Formula & Space group & Case & expt. & Method & Remark & Result \\
\hline
La$_{2}$Ni$_{4}$Zn$_{3}$Ge$_{3}$ & P6/mmm, hexagonal & - & - & PET-OMat-S (machine-learned potential) & - & heat of formation -0.4 eV per atom \\
face-centered cubic Sr & - & - & a = 6.085 Å (α, cF4), density = 2.54 g/cm³ (given as specific gravity) & PBE & - & a 6.016 Å; ρ 2.674 g/cc; average nearest-neighbor distance 4.254 Å; shortest nearest-neighbor distance 4.254 Å \\
Ta$_{3}$Nb$_{2}$C$_{5}$ & C2/m, monoclinic & neutral carbon monovacancy (site 1 of 3), simulation box of 30 atoms & - & PBEsol & - & density of states within about 0.4 eV of the Fermi energy 0.345 states/eV per atom \\
Mo & Im-3m & (110) surface, 4.5 Å film & work function = 4.95 eV ((110) face) & PBE & - & work function 4.4 eV \\
(110) Fe$_{2}$CoPd surface & P4/mmm, tetragonal & t$_{film}$ = 5.7 Å & - & PBEsol & - & density of states within about 0.2 eV of the Fermi energy 0.692 states/eV per atom; largest local magnetic moment (spin contribution) 2.971 Bohr magnetons \\
Hf2MnAs2 & Cm & - & - & PBE & - & density of states within about 0.4 eV of the Fermi energy 0.602 states/eV per atom; DOS spin polarization near E$_{F}$ 1.10 %; largest local magnetic moment (spin contribution) 2.478 Bohr magnetons \\
Cd$_{2}$ZnTe$_{3}$ & Cmc2$_{1}$, orthorhombic & - & - & RPBE & - & calculated E$_{g}$^dir 1.036 eV \\
Ga2AlAs3 & P3m1 & (11-20) surface, 8.0 Å film & - & PBEsol & - & valence band maximum below the vacuum level 5.1 eV \\
BaCaSi4 & C2221 & (110) surface, 13.0 Å film & - & PET-MAD-S 1.6 (machine-learned potential) & - & γ$_{surf}$ 0.6 J/m^2 \\
PbSeO3 & P21/m & sheet, 1 layer & - & LDA & - & electron affinity 2.7 eV \\
WMoO$_{6}$ & Pmc2$_{1}$, orthorhombic & free-standing 2D crystal, number of layers: 3 & - & rVV10 & doubtful & valence band maximum below the vacuum level 8.9 eV \\
HfZr & P$\bar{6}$m2, hexagonal & ε$_{biaxial}$ = +2%, strain plane (0001) & - & PBE & - & density of states within about 0.4 eV of the Fermi energy 0.959 states/eV per atom \\
Pt$_{2}$SiGe & Pmc2$_{1}$, orthorhombic & - & - & PBEsol & - & mean atomic volume 16 Å^3/atom \\
GeSi2N4 & P21/m & - & - & PBEsol & - & a 7.744 Å; unit-cell parameter b 2.966 Å; c 7.775 Å \\
(001) rocksalt ZrN surface & - & t$_{film}$ = 13.7 Å & - & SevenNet-l3i5 (machine-learned potential) & - & γ$_{surf}$ 1.2 J/m^2 \\
GaAl$_{2}$F$_{9}$ & Cmmm, orthorhombic & oxygen-for-fluorine substitution (site 4 of 4), 1 out of 18 & - & HSE06@PBE & doubtful & calculated largest gap near E$_{F}$ 3.673 eV \\